First-principles data

[DFT (r2SCAN)] RuIr3O8 (R-3) (remark: doubtful: the average over energy may be far from the value at the Fermi level itself, and can even change the other way): electronic DOS in a window of about ±0.4 eV centered on the Fermi energy = 0.584 states/eV per atom
[DFT (r2SCAN)] NaFeAs (sodium iron arsenide) (P4/nmm) (remark: doubtful): lowest ω_opt(Γ) (< 0 if imaginary) = 142.7 cm-1
[DFT (r2SCAN)] HfSnO4 (Pmma), -4.5% biaxial strain parallel to (100): lattice constant a = 4.126 Å, b = 6.166 Å, unit cell dimension c = 9.023 Å, volumetric mass density = 5.225 g/cm3, avg. NN distance r_NN = 1.918 Å, d_min(Sn–first shell) = 1.871 Å
[PBE+D3(BJ)] HAlO2 (Cmc21): formation energy from the elements = -2.37 eV per atom [expt.: formation enthalpy -994.2 kJ/mol (powder, 298 K, high-temperature oxide-melt drop solution calorimetry)]